Simulation summary

With r2SCAN, we obtain for antiperovskite Ca3PbO an average volume per atom of 23 Å3/atom. Experiment gives it a volume of 22.77 Å³/atom (diffraction). With r2SCAN+rVV10, we obtain for NbOCl2 in #5 a static k value of 13.